Relaxed structures from a DFT study of Fe on Hf's site in HfO2 (P21/c)

They can include metastable forms and reference structures, such as a clean host or a free molecule. Learned potentials proposed many of the starting structures, and made any amorphous part.

A periodic cell (FeHf47O96, charge +3, atomic moments summing to 1 μB), relaxed in r2SCAN with forces of up to 0.17 eV/Å left:
144
Lattice="-4.249 10.3634 -5.2171 -4.249 -10.3634 -5.2171 -6.8419 0 10.4537" pbc="T T T"
O -8.33 -0.093 -10.131
Fe -7.402 0.325 -8.522
O -8.997 1.331 -7.965
O -8.559 -1.277 -7.781
O -6.845 -4.313 -7.011
O -6.824 0.868 -6.934
Hf -10.214 -0.206 -6.746
Hf -8.005 -2.791 -6.296
Hf -8.06 2.461 -6.249
O -6.284 -1.714 -6.033
O -6.311 3.479 -6.017
O -4.597 -9.158 -5.419
O -4.475 -3.954 -5.321
O -9.593 1.276 -5.341
O -4.487 1.27 -5.324
O -4.443 6.575 -5.337
O -9.09 -1.243 -5.124
O -7.273 -3.452 -4.413
O -7.28 1.738 -4.409
O -7.297 6.925 -4.371
Hf -5.608 -7.523 -4.078
Hf -10.675 -2.364 -4.128
Hf -5.565 -2.382 -4.117
Hf -5.577 2.846 -4.115
Hf -5.656 7.97 -4.081
Hf -3.354 -4.972 -3.675
Hf -8.474 -4.946 -3.692
Hf -8.447 0.221 -3.688
Hf -3.402 0.251 -3.717
Hf -8.486 5.394 -3.65
Hf -3.343 5.421 -3.672
O -6.755 -6.036 -3.395
O -11.874 -0.889 -3.37
O -6.724 -0.863 -3.412
O -6.748 4.337 -3.398
O -10.031 -3.845 -2.709
O -4.905 -3.829 -2.703
O -10.028 1.33 -2.709
O -4.942 1.361 -2.722
O -4.919 6.554 -2.702
O -4.467 -6.486 -2.455
O -9.539 -1.329 -2.494
O -4.408 -1.32 -2.48
O -9.549 3.849 -2.464
O -4.428 3.877 -2.482
O -2.645 0.888 -1.851
O -7.723 -4.288 -1.802
O -2.588 -4.279 -1.791
O -12.833 0.887 -1.765
O -7.718 0.868 -1.796
O -7.72 6.068 -1.785
Hf -6.026 -5.366 -1.492
Hf -11.106 -0.204 -1.508
Hf -6 -0.209 -1.511
Hf -6.008 4.976 -1.498
Hf -8.885 -2.788 -1.075
Hf -3.78 -2.789 -1.077
Hf -8.887 2.367 -1.069
Hf -3.801 2.394 -1.074
Hf -8.886 7.57 -1.065
O -7.18 -6.879 -0.769
O -12.313 -1.69 -0.754
O -7.168 -1.713 -0.784
O -1.937 -1.72 -0.752
O -2.032 3.421 -0.79
O -7.181 3.466 -0.79
O -7.163 8.671 -0.788
O -12.324 3.42 -0.712
O -10.484 -3.898 -0.091
O -5.321 -3.911 -0.101
O -10.486 1.263 -0.081
O -5.343 1.259 -0.103
O -10.454 6.429 -0.107
O -5.337 6.449 -0.103
O -9.971 -6.424 0.131
O -4.866 -6.431 0.146
O -4.842 -1.254 0.131
O -9.983 -1.25 0.127
O -10.005 3.906 0.144
O -4.861 3.928 0.124
O -8.146 -8.663 0.819
O -8.144 -3.47 0.816
O -13.274 -3.407 0.825
O -8.153 1.716 0.818
O -3.025 1.71 0.808
O -8.144 6.906 0.821
O -13.432 1.674 1.009
Hf -6.444 -7.565 1.109
Hf -11.524 -2.404 1.08
Hf -6.432 -2.368 1.107
Hf -6.425 2.798 1.096
Hf -11.532 2.803 1.159
Hf -9.313 -4.966 1.542
Hf -9.316 0.22 1.533
Hf -4.215 0.225 1.547
Hf -9.299 5.371 1.499
O -7.618 -0.872 1.824
O -12.843 -0.782 1.841
O -7.59 4.297 1.819
O -7.624 -6.084 1.859
O -2.501 -0.88 1.854
O -12.737 4.292 1.859
O -10.886 -3.86 2.51
O -5.798 -3.853 2.516
O -10.927 1.313 2.523
O -5.772 1.328 2.514
O -10.861 6.471 2.484
O -10.478 -1.349 2.716
O -10.41 3.829 2.737
O -5.276 3.842 2.735
O -10.408 -6.538 2.756
O -5.3 -1.327 2.752
O -10.445 8.993 2.827
O -8.591 -4.345 3.444
O -8.611 0.858 3.437
O -3.41 0.914 3.406
O -8.546 6.017 3.407
Hf -11.98 -5.408 3.717
Hf -6.872 -5.413 3.724
Hf -6.875 -0.22 3.72
Hf -6.811 4.942 3.701
Hf -11.972 4.995 3.714
Hf -11.894 -0.235 3.776
Hf -9.747 -7.974 4.132
Hf -4.631 2.367 4.147
Hf -9.655 7.464 4.074
Hf -9.75 -2.841 4.152
Hf -9.739 2.39 4.157
O -8.039 -1.752 4.413
O -8.03 3.465 4.422
O -6.21 1.258 5.114
O -10.829 -1.259 5.348
O -10.855 3.99 5.349
O -10.848 -6.498 5.384
O -5.743 -1.262 5.382
O -9.007 -3.49 6.036
O -9.024 1.74 6.041
Hf -7.293 -2.416 6.302
Hf -7.297 2.815 6.306
Hf -5.066 0.215 6.762
O -8.508 -0.881 6.971
O -8.467 4.332 7.036
O -6.648 1.328 7.712
Hf -7.827 -0.211 8.752

A periodic cell (FeHf23O48, charge +3, net moment 1 μB), relaxed in HSE06 with forces of up to 0.21 eV/Å left:
72
Lattice="5.9776 -5.1817 -5.2301 5.9776 5.1817 -5.2301 3.3847 0 10.4407" pbc="T T T"
O 8.559 0.845 -7.092
Hf 10.255 -0.252 -6.79
Hf 7.313 -2.755 -6.388
Hf 7.402 2.255 -6.402
O 9.022 -1.758 -5.997
O 10.81 1.282 -5.387
O 11.347 -1.257 -5.18
O 6.217 -1.319 -5.118
O 6.114 5.07 -4.964
O 8.011 1.739 -4.441
O 7.92 -3.551 -4.208
Hf 9.713 2.82 -4.153
Hf 9.867 -2.363 -4.13
Hf 11.95 0.255 -3.784
Hf 6.869 0.191 -3.7
O 8.559 -0.962 -3.438
O 5.456 -3.906 -2.792
O 10.378 1.326 -2.784
O 5.296 1.348 -2.711
O 10.935 -1.34 -2.556
O 5.94 3.893 -2.602
O 5.747 -1.335 -2.5
O 12.672 0.866 -1.886
O 7.618 0.83 -1.849
O 2.482 0.882 -1.76
O 7.565 -4.407 -1.655
Hf 14.343 -0.215 -1.716
Hf 9.348 -0.23 -1.564
Hf 4.201 -0.2 -1.499
Hf 6.424 -2.757 -1.077
Hf 6.499 2.351 -1.106
O 8.229 3.379 -0.859
O 3.004 -1.707 -0.788
O 8.166 -1.729 -0.825
O 10 1.23 -0.149
O 4.855 1.263 -0.094
O 5.329 -1.257 0.113
O 10.5 -1.282 0.058
O 7.163 -3.428 0.793
O 7.182 1.696 0.775
O 12.315 1.677 0.768
Hf 8.894 -2.38 1.049
Hf 8.908 2.748 1.062
Hf 6.006 0.196 1.523
Hf 11.138 0.17 1.458
O 7.708 4.305 1.702
O 7.725 -0.884 1.812
O 12.842 -0.949 1.842
O 2.491 -0.735 1.797
Fe 0.974 0.2 1.942
O 9.542 -3.852 2.464
O 4.444 1.339 2.516
O 9.601 1.27 2.452
O 10.057 -1.352 2.689
O 4.849 -1.333 2.704
O 10.002 3.802 2.787
O 6.757 0.857 3.416
Hf 8.453 -0.223 3.672
Hf 3.383 -0.221 3.751
Hf 5.556 -2.809 4.115
Hf 5.586 2.364 4.118
O 7.308 -1.757 4.424
O 7.425 3.416 4.433
O 9.072 -3.996 5.009
O 4.034 1.246 5.106
O 9.156 1.307 5.082
O 4.502 -1.277 5.364
O 6.305 1.7 6.046
Hf 7.99 -2.361 6.327
Hf 7.953 2.733 6.316
Hf 5.114 0.181 6.773
O 6.831 -0.886 7.057

A periodic cell (FeHf23O48, charge +3, net moment 3 μB), relaxed in HSE06 with forces of up to 0.16 eV/Å left:
72
Lattice="5.9776 -5.1817 -5.2301 5.9776 5.1817 -5.2301 3.3847 0 10.4407" pbc="T T T"
O 8.545 0.845 -7.087
Hf 10.245 -0.267 -6.796
Hf 7.336 -2.751 -6.386
Hf 7.395 2.258 -6.403
O 9.049 -1.754 -6.026
O 10.8 1.282 -5.371
O 11.362 -1.249 -5.173
O 6.209 -1.296 -5.124
O 7.996 1.763 -4.423
O 7.926 -3.353 -4.272
Hf 9.727 2.791 -4.16
Hf 9.877 -2.361 -4.14
Hf 11.95 0.244 -3.776
Hf 6.862 0.189 -3.709
O 8.581 -0.934 -3.464
O 5.454 -3.912 -2.757
O 10.382 1.317 -2.774
O 5.285 1.282 -2.724
O 5.826 3.781 -2.57
O 5.748 -1.347 -2.507
O 10.942 -1.344 -2.545
O 12.68 0.865 -1.885
O 7.611 0.815 -1.842
O 2.482 0.878 -1.767
O 7.599 -4.376 -1.695
Hf 14.353 -0.217 -1.707
Hf 9.343 -0.232 -1.563
Hf 4.199 -0.206 -1.509
Hf 6.405 -2.734 -1.067
Hf 6.476 2.336 -1.118
O 8.206 3.401 -0.867
O 3.01 -1.716 -0.783
O 8.169 -1.749 -0.84
O 9.992 1.232 -0.15
O 4.855 1.257 -0.099
O 5.338 -1.261 0.106
O 10.49 -1.284 0.064
O 0.21 -0.062 0.262
O 7.17 -3.45 0.776
O 7.178 1.699 0.782
O 12.315 1.677 0.768
Hf 8.896 -2.385 1.051
Hf 8.898 2.746 1.058
Hf 6.011 0.203 1.521
Hf 11.128 0.173 1.46
O 7.71 4.301 1.717
O 7.719 -0.892 1.807
O 12.819 -0.938 1.824
O 2.489 -0.725 1.795
Fe 1 0.202 1.992
O 9.544 -3.854 2.464
O 4.439 1.331 2.511
O 9.585 1.275 2.452
O 4.851 -1.346 2.698
O 10.05 -1.347 2.693
O 10.004 3.801 2.788
O 6.75 0.853 3.417
Hf 8.461 -0.224 3.672
Hf 3.423 -0.236 3.755
Hf 5.566 -2.821 4.123
Hf 5.595 2.371 4.127
O 7.311 -1.761 4.421
O 7.441 3.422 4.457
O 9.061 -3.978 5.014
O 4.04 1.239 5.104
O 9.155 1.314 5.084
O 4.498 -1.281 5.356
O 6.297 1.694 6.051
Hf 7.997 -2.365 6.326
Hf 7.95 2.722 6.35
Hf 5.117 0.179 6.775
O 6.821 -0.907 7.058

A periodic cell (FeHf23O48, charge +2), relaxed in HSE06 with forces of up to 0.23 eV/Å left:
72
Lattice="5.9776 -5.1817 -5.2301 5.9776 5.1817 -5.2301 3.3847 0 10.4407" pbc="T T T"
O 8.523 0.926 -7.059
Hf 10.199 -0.221 -6.757
Hf 7.346 2.386 -6.31
O 9.003 -1.764 -5.906
O 10.842 1.293 -5.376
O 6.247 -1.213 -5.141
O 11.375 -1.225 -5.114
O 6.229 4.161 -4.907
O 8.089 1.685 -4.434
O 7.438 -3.927 -4.337
Hf 9.797 2.753 -4.179
Hf 9.946 -2.293 -4.121
Hf 4.708 2.863 -4.102
Hf 6.895 0.205 -3.71
Hf 12.059 0.249 -3.709
O 8.582 -0.983 -3.4
O 5.375 -3.97 -2.805
O 10.448 1.309 -2.753
O 5.352 1.348 -2.722
O 5.783 -1.363 -2.525
O 10.972 -1.33 -2.518
O 5.86 3.88 -2.447
O 12.78 0.942 -1.865
O 7.559 -4.448 -1.84
O 7.655 0.848 -1.824
O 2.513 0.924 -1.782
Hf 4.219 -0.194 -1.534
Hf 9.366 -0.222 -1.543
Hf 14.483 -0.16 -1.525
Hf 6.432 -2.798 -1.138
Hf 6.508 2.351 -1.093
O 8.179 -1.761 -0.863
O 8.2 3.454 -0.798
O 3.035 -1.659 -0.733
O 4.874 1.279 -0.111
O 10.011 1.267 -0.131
O 5.383 -1.264 0.086
O 10.48 -1.242 0.086
O 7.224 -3.491 0.705
O 7.191 1.722 0.797
O 12.349 1.686 0.752
Hf 8.897 -2.359 1.029
Hf 8.916 2.814 1.104
Hf 6.006 0.214 1.496
Hf 11.137 0.238 1.5
O 7.704 -0.887 1.806
Fe 1.004 0.046 1.797
O 7.758 4.317 1.825
O 2.427 -0.937 1.881
O 12.795 -0.942 1.895
O 9.599 -3.821 2.397
O 4.355 1.316 2.443
O 9.581 1.34 2.483
O 4.839 -1.33 2.687
O 10.018 -1.29 2.678
O 10.051 3.868 2.787
O 6.732 0.906 3.369
Hf 8.451 -0.166 3.689
Hf 3.414 -0.216 3.752
Hf 10.649 -2.715 3.975
Hf 5.59 -2.798 4.138
Hf 5.639 2.406 4.167
O 7.255 -1.633 4.447
O 7.36 3.517 4.462
O 9.055 -3.689 4.863
O 4.059 1.268 5.071
O 9.15 1.332 5.097
O 4.51 -1.249 5.36
O 6.372 1.726 6.013
Hf 8.069 -2.384 6.279
Hf 5.195 0.23 6.742
O 6.866 -0.893 7.065

A periodic cell (FeHf23O48, charge +2, net moment 2 μB), relaxed in HSE06 with forces of up to 0.39 eV/Å left:
72
Lattice="5.9776 -5.1817 -5.2301 5.9776 5.1817 -5.2301 3.3847 0 10.4407" pbc="T T T"
O 8.524 0.902 -7.045
Hf 10.2 -0.226 -6.748
Hf 7.356 2.371 -6.322
O 9.008 -1.755 -5.921
O 10.845 1.293 -5.377
O 6.237 -1.206 -5.121
O 11.348 -1.24 -5.11
O 6.206 4.186 -4.935
O 7.516 -3.822 -4.439
O 8.074 1.716 -4.426
Hf 9.784 2.781 -4.173
Hf 9.889 -2.321 -4.113
Hf 6.892 0.219 -3.707
Hf 12.037 0.243 -3.714
O 8.575 -0.958 -3.399
O 5.383 -3.981 -2.815
O 10.451 1.321 -2.755
O 5.341 1.355 -2.716
O 5.773 -1.355 -2.509
O 10.947 -1.331 -2.524
O 5.891 3.882 -2.473
O 7.591 -4.362 -1.884
O 12.781 0.93 -1.861
O 2.537 0.932 -1.824
O 7.652 0.86 -1.821
Hf 14.464 -0.206 -1.551
Hf 4.215 -0.188 -1.525
Hf 9.363 -0.222 -1.54
Hf 6.44 -2.782 -1.122
Hf 6.503 2.345 -1.077
O 3.046 -1.681 -0.763
O 8.169 -1.734 -0.832
O 8.182 3.473 -0.793
O 4.87 1.278 -0.099
O 10.01 1.26 -0.131
O 5.377 -1.26 0.101
O 10.484 -1.252 0.09
O 7.232 -3.508 0.705
O 7.207 1.703 0.792
O 12.337 1.693 0.774
Hf 8.908 -2.367 1.052
Hf 8.925 2.804 1.094
Hf 6.017 0.208 1.515
Hf 11.142 0.217 1.503
O 7.71 -0.904 1.821
O 2.489 -0.843 1.834
Fe 0.945 0.043 1.784
O 7.741 4.294 1.826
O 12.819 -0.939 1.886
O 9.589 -3.839 2.431
O 4.412 1.336 2.481
O 9.59 1.327 2.48
O 4.841 -1.326 2.699
O 10.04 -1.314 2.701
O 10.051 3.854 2.773
O 6.755 0.886 3.385
Hf 3.398 -0.214 3.738
Hf 8.473 -0.185 3.692
Hf 10.682 -2.758 4.033
Hf 5.592 -2.802 4.142
Hf 5.619 2.384 4.143
O 7.277 -1.664 4.449
O 7.35 3.488 4.443
O 9.012 -3.703 4.901
O 4.039 1.261 5.08
O 9.153 1.334 5.093
O 4.512 -1.255 5.351
O 6.362 1.72 6
Hf 8.051 -2.353 6.307
Hf 8.073 2.841 6.32
Hf 5.181 0.232 6.737
O 6.859 -0.883 7.06

A periodic cell (FeHf23O48, charge +1, net moment 3 μB), relaxed in HSE06 with forces of up to 0.24 eV/Å left:
72
Lattice="5.9776 -5.1817 -5.2301 5.9776 5.1817 -5.2301 3.3847 0 10.4407" pbc="T T T"
O 8.505 0.9 -7.039
Hf 10.172 -0.255 -6.742
Hf 7.329 2.391 -6.322
O 8.969 -1.77 -5.952
O 10.831 1.275 -5.394
O 11.293 -1.278 -5.115
O 6.211 -1.206 -5.124
O 6.25 4.172 -4.968
O 8.048 1.728 -4.42
O 7.858 -3.683 -4.327
Hf 9.772 2.768 -4.181
Hf 9.758 -2.405 -4.115
Hf 6.865 0.225 -3.704
Hf 11.996 0.199 -3.726
O 8.553 -0.927 -3.414
O 5.434 -3.946 -2.824
O 10.403 1.306 -2.775
O 5.32 1.376 -2.719
O 10.898 -1.361 -2.524
O 5.769 -1.349 -2.515
O 5.876 3.899 -2.483
O 12.707 0.889 -1.871
O 7.603 -4.374 -1.848
O 2.5 0.889 -1.808
O 7.62 0.854 -1.812
Hf 4.205 -0.204 -1.538
Hf 9.34 -0.223 -1.545
Hf 14.46 -0.143 -1.531
Hf 6.423 -2.778 -1.13
Hf 6.471 2.361 -1.074
O 8.165 -1.755 -0.845
O 3.042 -1.694 -0.774
O 8.171 3.47 -0.801
O 4.863 1.25 -0.106
O 9.988 1.256 -0.134
O 5.37 -1.274 0.098
O 10.469 -1.253 0.099
O 7.201 -3.514 0.711
O 7.192 1.711 0.792
O 12.308 1.692 0.775
Hf 8.895 -2.378 1.053
Hf 8.905 2.814 1.102
Hf 6.009 0.216 1.505
Hf 11.117 0.214 1.512
O 7.704 -0.9 1.805
O 2.507 -0.847 1.837
Fe 1.026 0.124 1.755
O 7.718 4.303 1.809
O 12.817 -0.914 1.869
O 9.579 -3.858 2.408
O 4.411 1.297 2.485
O 9.572 1.327 2.481
O 4.848 -1.351 2.695
O 10.015 -1.342 2.714
O 10.03 3.853 2.762
O 6.756 0.904 3.374
Hf 3.421 -0.227 3.746
Hf 8.458 -0.199 3.691
Hf 5.577 -2.817 4.136
Hf 10.614 -2.831 4.088
Hf 5.624 2.395 4.143
O 7.216 -1.633 4.433
O 7.346 3.508 4.445
O 8.948 -3.712 4.876
O 4.045 1.263 5.073
O 9.137 1.332 5.091
O 4.492 -1.255 5.353
O 6.363 1.736 6.01
Hf 8.063 -2.402 6.255
Hf 8.087 2.873 6.308
Hf 5.194 0.228 6.734
O 6.865 -0.887 7.042

A periodic cell (FeHf23O48, net moment 4 μB), relaxed in HSE06 with forces of up to 0.17 eV/Å left:
72
Lattice="5.9776 -5.1817 -5.2301 5.9776 5.1817 -5.2301 3.3847 0 10.4407" pbc="T T T"
O 8.502 0.899 -7.038
Hf 10.187 -0.255 -6.758
Hf 7.265 -2.846 -6.312
Hf 7.288 2.419 -6.306
O 8.997 -1.743 -6.001
O 10.83 1.281 -5.386
O 11.307 -1.262 -5.114
O 6.212 -1.231 -5.119
O 6.222 3.988 -5.111
O 7.944 -3.53 -4.367
O 8.035 1.745 -4.404
Hf 9.763 2.783 -4.183
Hf 9.719 -2.406 -4.135
Hf 6.862 0.219 -3.706
Hf 11.989 0.201 -3.715
O 8.57 -0.884 -3.421
O 5.466 -3.94 -2.82
O 10.402 1.32 -2.765
O 5.31 1.338 -2.733
O 5.776 -1.368 -2.51
O 10.886 -1.351 -2.515
O 5.81 3.841 -2.487
O 2.507 0.869 -1.812
O 7.605 0.85 -1.805
O 12.702 0.862 -1.839
O 7.629 -4.348 -1.736
Hf 4.217 -0.214 -1.545
Hf 9.335 -0.218 -1.539
Hf 14.468 -0.187 -1.527
Hf 6.447 -2.791 -1.101
Hf 6.443 2.371 -1.091
O 3.045 -1.709 -0.79
O 8.168 -1.739 -0.822
O 8.178 3.444 -0.828
O 4.863 1.254 -0.115
O 9.987 1.259 -0.131
O 5.363 -1.258 0.099
O 10.464 -1.25 0.111
O 7.169 -3.456 0.793
O 7.18 1.727 0.8
O 12.302 1.707 0.779
Hf 8.902 -2.375 1.081
Hf 8.903 2.813 1.08
Hf 6.005 0.225 1.509
Hf 11.122 0.22 1.528
O 7.715 -0.872 1.798
O 12.824 -0.888 1.827
O 2.518 -0.789 1.809
Fe 1.042 0.21 1.769
O 7.726 4.313 1.791
O 9.578 -3.857 2.44
O 4.419 1.313 2.492
O 9.555 1.339 2.488
O 4.849 -1.348 2.686
O 10.02 -1.341 2.726
O 10.043 3.851 2.705
O 6.742 0.88 3.393
Hf 3.396 -0.211 3.743
Hf 8.463 -0.207 3.692
Hf 5.577 -2.819 4.125
Hf 5.598 2.391 4.141
O 7.249 -1.679 4.411
O 7.293 3.492 4.419
O 8.999 -3.8 4.944
O 4.026 1.262 5.098
O 9.127 1.278 5.093
O 4.5 -1.251 5.329
O 6.35 1.73 6.009
Hf 8.072 -2.414 6.255
Hf 8.085 2.861 6.293
Hf 5.186 0.222 6.733
O 6.876 -0.889 7.022

A periodic cell (FeHf23O48, charge -1, net moment 5 μB), relaxed in HSE06 with forces of up to 0.15 eV/Å left:
72
Lattice="5.9776 -5.1817 -5.2301 5.9776 5.1817 -5.2301 3.3847 0 10.4407" pbc="T T T"
O 8.467 0.876 -7.032
Hf 10.215 -0.212 -6.777
Hf 7.296 -2.829 -6.307
Hf 7.295 2.399 -6.303
O 9.015 -1.725 -6.028
O 10.849 1.253 -5.346
O 11.323 -1.263 -5.106
O 6.22 -1.243 -5.113
O 6.227 3.971 -5.101
O 8.007 -3.486 -4.422
O 8.04 1.728 -4.419
Hf 9.728 -2.391 -4.152
Hf 9.755 2.819 -4.146
Hf 6.865 0.217 -3.708
Hf 11.979 0.212 -3.706
O 8.584 -0.871 -3.42
O 5.302 -3.867 -2.729
O 5.304 1.319 -2.741
O 10.407 1.337 -2.738
O 5.8 -1.345 -2.507
O 10.892 -1.335 -2.502
O 5.755 3.81 -2.478
O 7.62 -4.316 -1.816
O 2.51 0.864 -1.818
O 7.61 0.868 -1.811
O 12.719 0.874 -1.825
Hf 4.223 -0.224 -1.541
Hf 9.328 -0.217 -1.532
Hf 14.465 -0.195 -1.519
Hf 6.436 -2.835 -1.12
Hf 6.429 2.378 -1.097
O 3.053 -1.728 -0.81
O 8.158 -1.728 -0.817
O 8.155 3.456 -0.809
O 4.867 1.253 -0.126
O 9.978 1.258 -0.123
O 5.357 -1.257 0.105
O 10.463 -1.252 0.111
O 7.182 -3.469 0.79
O 7.177 1.723 0.804
O 12.287 1.721 0.793
Hf 8.897 -2.379 1.071
Hf 8.894 2.817 1.082
Hf 6.003 0.216 1.514
Hf 11.114 0.222 1.527
Fe 1.012 0.216 1.564
O 2.613 -0.864 1.805
O 7.722 -0.872 1.799
O 12.816 -0.873 1.799
O 7.721 4.313 1.806
O 9.57 -3.856 2.458
O 4.442 1.333 2.485
O 9.543 1.343 2.49
O 4.926 -1.335 2.72
O 10.022 -1.339 2.723
O 10.04 3.853 2.715
O 6.751 0.878 3.404
Hf 3.339 -0.214 3.681
Hf 8.465 -0.218 3.697
Hf 5.577 -2.805 4.136
Hf 5.588 2.382 4.136
O 7.277 -1.704 4.414
O 7.295 3.482 4.419
O 9.063 -3.858 5.027
O 4.018 1.261 5.091
O 9.12 1.269 5.097
O 4.485 -1.253 5.333
O 6.336 1.728 6.016
Hf 8.071 -2.424 6.299
Hf 8.072 2.854 6.308
Hf 5.17 0.217 6.73
O 6.873 -0.887 7.02

A periodic cell (FeHf23O48, charge -2, net moment 4 μB), relaxed in HSE06 with forces of up to 0.15 eV/Å left:
72
Lattice="5.9776 -5.1817 -5.2301 5.9776 5.1817 -5.2301 3.3847 0 10.4407" pbc="T T T"
O 8.447 0.852 -7.022
Hf 10.227 -0.199 -6.78
Hf 7.313 -2.839 -6.289
Hf 7.289 2.403 -6.304
O 9.026 -1.715 -6.053
O 10.859 1.234 -5.321
O 6.197 3.908 -5.172
O 11.336 -1.265 -5.106
O 6.225 -1.243 -5.113
O 8.041 -3.429 -4.455
O 8.038 1.728 -4.423
Hf 9.714 -2.393 -4.168
Hf 9.759 2.825 -4.137
Hf 6.866 0.219 -3.712
Hf 11.973 0.211 -3.702
O 8.598 -0.848 -3.424
O 5.211 -3.809 -2.664
O 5.304 1.313 -2.748
O 10.405 1.342 -2.722
O 5.82 -1.335 -2.508
O 10.892 -1.325 -2.491
O 5.73 3.79 -2.472
O 7.61 -4.316 -1.751
O 2.516 0.856 -1.83
O 7.609 0.87 -1.809
O 12.715 0.868 -1.816
Hf 4.228 -0.233 -1.546
Hf 9.326 -0.216 -1.529
Hf 14.471 -0.201 -1.522
Hf 6.434 -2.846 -1.108
Hf 6.42 2.382 -1.1
O 3.063 -1.742 -0.823
O 8.161 -1.724 -0.813
O 8.153 3.446 -0.807
O 4.873 1.247 -0.133
O 9.977 1.258 -0.118
O 5.36 -1.255 0.102
O 10.463 -1.249 0.115
O 7.171 -3.446 0.827
O 7.178 1.724 0.807
O 12.279 1.731 0.801
Hf 8.901 -2.384 1.075
Hf 8.894 2.819 1.075
Hf 6.003 0.214 1.518
Hf 11.116 0.223 1.532
Fe 0.947 0.203 1.58
O 2.688 -0.898 1.825
O 7.735 -0.859 1.792
O 12.82 -0.862 1.782
O 7.723 4.315 1.803
O 9.574 -3.865 2.454
O 4.45 1.339 2.483
O 9.537 1.348 2.489
O 4.983 -1.335 2.728
O 10.021 -1.343 2.721
O 10.051 3.852 2.69
O 6.758 0.882 3.405
Hf 3.317 -0.215 3.656
Hf 8.469 -0.223 3.697
Hf 5.583 -2.801 4.138
Hf 5.579 2.379 4.132
O 7.281 -1.702 4.412
O 7.267 3.491 4.412
O 9.04 -3.85 5.011
O 4.021 1.266 5.094
O 9.115 1.252 5.095
O 4.482 -1.252 5.322
O 6.339 1.728 6.012
Hf 8.082 -2.433 6.305
Hf 8.074 2.858 6.297
Hf 5.17 0.215 6.719
O 6.881 -0.885 7.01

A periodic cell (FeHf23O48, charge -3, net moment 3 μB), relaxed in HSE06 with forces of up to 0.17 eV/Å left:
72
Lattice="5.9776 -5.1817 -5.2301 5.9776 5.1817 -5.2301 3.3847 0 10.4407" pbc="T T T"
O 8.436 0.83 -7.018
Hf 10.251 -0.189 -6.791
Hf 7.34 -2.853 -6.271
Hf 7.3 2.409 -6.322
O 9.052 -1.706 -6.071
O 10.875 1.241 -5.304
O 6.191 3.862 -5.231
O 6.248 -1.235 -5.129
O 11.372 -1.248 -5.117
O 8.074 -3.376 -4.458
O 8.043 1.746 -4.43
Hf 9.73 -2.373 -4.19
Hf 4.738 -2.442 -4.137
Hf 9.764 2.847 -4.144
Fe 6.825 -4.904 -3.695
Hf 6.881 0.225 -3.729
Hf 11.983 0.23 -3.703
O 8.625 -0.818 -3.436
O 5.322 1.316 -2.767
O 10.414 1.362 -2.723
O 5.119 -3.767 -2.606
O 5.847 -1.309 -2.513
O 10.908 -1.308 -2.495
O 5.726 3.771 -2.484
O 2.544 0.863 -1.85
O 7.624 0.886 -1.821
O 12.727 0.883 -1.826
O 7.631 -4.273 -1.719
Hf 4.246 -0.23 -1.563
Hf 9.337 -0.2 -1.536
Hf 14.492 -0.194 -1.539
Hf 6.437 -2.831 -1.121
Hf 6.428 2.39 -1.115
O 3.079 -1.742 -0.842
O 8.17 -1.699 -0.814
O 8.161 3.458 -0.822
O 4.893 1.257 -0.149
O 9.984 1.272 -0.127
O 5.369 -1.238 0.095
O 10.476 -1.236 0.108
O 7.183 -3.425 0.832
O 7.194 1.734 0.799
O 12.286 1.741 0.794
Hf 8.918 -2.374 1.068
Hf 8.911 2.833 1.055
Hf 6.016 0.224 1.509
Hf 11.131 0.232 1.529
O 2.69 -0.879 1.803
O 12.826 -0.853 1.771
O 7.75 -0.847 1.782
O 7.737 4.325 1.792
O 9.597 -3.868 2.434
O 4.469 1.356 2.469
O 9.543 1.36 2.478
O 5.004 -1.323 2.712
O 10.03 -1.347 2.711
O 10.078 3.858 2.659
O 6.777 0.898 3.393
Hf 3.299 -0.193 3.613
Hf 8.487 -0.225 3.691
Hf 5.594 -2.784 4.131
Hf 5.593 2.39 4.122
O 7.286 -1.682 4.406
O 7.259 3.521 4.405
O 9.001 -3.819 4.967
O 9.126 1.247 5.083
O 4.039 1.284 5.082
O 4.492 -1.237 5.302
O 6.357 1.737 5.995
Hf 8.091 2.876 6.282
Hf 5.194 0.22 6.7
O 6.907 -0.873 6.994
